r²SCAN+U run on nickel tungstate (space group P2/c, No. 13) finished: theoretical minimum direct energy gap = 3.29 eV; vs measured: NiWO4 (P2/c): smallest direct gap = 3.0 eV (nanostructure, UV-Vis-NIR absorbance)
r²SCANh run on stoiberite (Cu5V2O10) finished: theoretical minimum direct energy gap = 2.43 eV, ρ_calc = 4.87 g/cm³, decomposition energy ΔEd (compound minus competing phases) = 5 meV atom⁻¹; vs measured: density = 5 g/cm³ (stoiberite)
DFT-HSE06 run on rock-salt barium oxide (space group Fm-3m, No. 225) finished: theoretical minimum direct energy gap = 3.30 eV, ρ_calc = 6.02 g/cm³, decomposition energy ΔEd (compound minus competing phases) = -498 meV atom⁻¹; vs measured: smallest direct gap = 3.98 eV (NaCl type, single crystal, 2 K, direct gap at X point), density = 5.992 g/cm³ (rock salt, 298 K, X-ray density)
DFT-HSE06 run on monoclinic lithium stannate finished: theoretical minimum direct energy gap = 5.23 eV, theoretical band-gap energy (incl. SOC) = 5.10 eV
DFT-HSE06 run on CaV3O5 (space group Cmcm, No. 63) finished: theoretical minimum direct energy gap = 0.86 eV
DFT-HSE06 run on wolframite-type indium vanadate (space group P2/c, No. 13) finished: theoretical minimum direct energy gap = 3.05 eV
DFT-r2SCAN run on Cs4TeO5 (space group I4) finished: theoretical minimum direct energy gap = 2.44 eV
r²SCAN0 run on pentacalcium trialuminate (space group Cmc21, No. 36) finished: theoretical minimum direct energy gap = 7.20 eV, ρ_calc = 3.10 g/cm³, decomposition energy ΔEd (compound minus competing phases) = 3 meV atom⁻¹; vs measured: density = 3067 kg/m³ (X-ray density)
DFT-HSE06 run on alpha-lithium oxide finished: theoretical minimum direct energy gap = 7.19 eV, ρ_calc = 2.08 g/cm³, decomposition energy ΔEd (compound minus competing phases) = -710 meV atom⁻¹; vs measured: density = 2010 kg/m³, or 2.01 g/cm³ (298 K, theoretical density)
HSEsol run on Ag2BeSiTe4 (space group I-42m) finished: theoretical minimum direct energy gap = 0.95 eV, theoretical band-gap energy (incl. SOC) = 0.58 eV, ρ_calc = 5.81 g/cm³, decomposition energy ΔEd (compound minus competing phases) = 61 meV atom⁻¹
DFT-HSE06 run on Ga3AlN4 (space group Cm, No. 8) finished: theoretical minimum direct energy gap = 3.73 eV; vs measured: Ga3AlN4 (alloy, P63mc): band gap = 3.95 eV (film, 106 nm, 300 K, spectroscopic ellipsometry)
DFT-HSE06 run on ScVNi2Sn2 (space group R3m) finished: theoretical minimum direct energy gap = 1.23 eV
r²SCANh run on InGaO3 II finished: theoretical minimum direct energy gap = 3.39 eV, ρ_calc = 6.78 g/cm³, decomposition energy ΔEd (compound minus competing phases) = -2 meV atom⁻¹; vs measured: InGaO3 (β-Ga2O3 type, C2/m): band gap = 3.3 eV (approximate)
DFT-HSE06 run on Be5Te3Se2 (space group I-4m2, No. 119) finished: theoretical minimum direct energy gap = 2.69 eV, theoretical band-gap energy (incl. SOC) = 2.35 eV
DFT-HSE06 run on zirconium germanate (space group I41/amd, No. 141) finished: theoretical minimum direct energy gap = 6.31 eV
DFT-HSE06 run on HgBeS2 (space group I-42d, No. 122) finished: theoretical minimum direct energy gap = 2.53 eV, theoretical band-gap energy (incl. SOC) = 2.52 eV, ρ_calc = 5.94 g/cm³, decomposition energy ΔEd (compound minus competing phases) = 39 meV atom⁻¹
DFT-HSE06 run on CuHg2AlS4 (space group I-4, No. 82) finished: theoretical minimum direct energy gap = 1.38 eV, ρ_calc = 5.86 g/cm³, decomposition energy ΔEd (compound minus competing phases) = 7 meV atom⁻¹
DFT-HSE06 run on CsCu3TiSe4 (space group P21/m) finished: theoretical minimum direct energy gap = 2.44 eV
HSEsol run on CaPb3Se4 (space group Cmmm, No. 65) finished: theoretical minimum direct energy gap = 0.85 eV, theoretical band-gap energy (incl. SOC) = 0.10 eV, ρ_calc = 7.31 g/cm³, decomposition energy ΔEd (compound minus competing phases) = 15 meV atom⁻¹
DFT-HSE06 run on rhombohedral BiAlO3 finished: theoretical minimum direct energy gap = 4.09 eV
DFT-r2SCAN run on Cu3Mg2SbO6 (space group R-3c, No. 167) finished: theoretical minimum direct energy gap = 1.43 eV
DFT-HSE06 run on Ba4Hf3O10 (space group I4/mmm, No. 139) finished: theoretical minimum direct energy gap = 5.31 eV, theoretical band-gap energy (incl. SOC) = 5.16 eV
DFT-HSE06 run on CuNiSbS3 (space group P212121, No. 19) finished: theoretical minimum direct energy gap = 1.42 eV, theoretical band-gap energy (incl. SOC) = 1.40 eV
r²SCANh run on AlTa2O6 (space group P42/mnm) finished: theoretical minimum direct energy gap = 1.49 eV, ρ_calc = 8.42 g/cm³, decomposition energy ΔEd (compound minus competing phases) = 33 meV atom⁻¹
DFT-HSE06 run on K3GdI6 (space group C2, No. 5) finished: theoretical minimum direct energy gap = 4.36 eV, theoretical band-gap energy (incl. SOC) = 3.81 eV
DFT-HSE06 run on antiperovskite Na3OI finished: theoretical minimum direct energy gap = 3.47 eV
DFT-HSE06 run on Cu2CdCl4 (space group P-42m, No. 111) finished: theoretical minimum direct energy gap = 2.52 eV, ρ_calc = 3.68 g/cm³, decomposition energy ΔEd (compound minus competing phases) = 21 meV atom⁻¹
DFT-r2SCAN run on wurtz-stannite Ag2CdGeS4 finished: theoretical minimum direct energy gap = 1.06 eV; vs measured: Ag2CdGeS4 (orthorhombic, Pna2_1, Pna21): band gap = 2.32 eV
DFT-HSE06 run on BaCaTi2O6 (space group Amm2, No. 38) finished: theoretical minimum direct energy gap = 4.15 eV, theoretical band-gap energy (incl. SOC) = 3.78 eV, ρ_calc = 5.03 g/cm³, decomposition energy ΔEd (compound minus competing phases) = 29 meV atom⁻¹
r²SCAN0 run on K2Al2Sb2O7 (space group P-3m1) finished: theoretical minimum direct energy gap = 5.79 eV, ρ_calc = 3.69 g/cm³, decomposition energy ΔEd (compound minus competing phases) = -46 meV atom⁻¹
r²SCAN+rVV10 run on LiLa(CN2)2 (space group P21/m, No. 11) finished: theoretical minimum direct energy gap = 3.57 eV
HSE06+D3 run on Sr(OH)2 (space group Pnma) finished: theoretical minimum direct energy gap = 6.25 eV, ρ_calc = 3.59 g/cm³, decomposition energy ΔEd (compound minus competing phases) = -53 meV atom⁻¹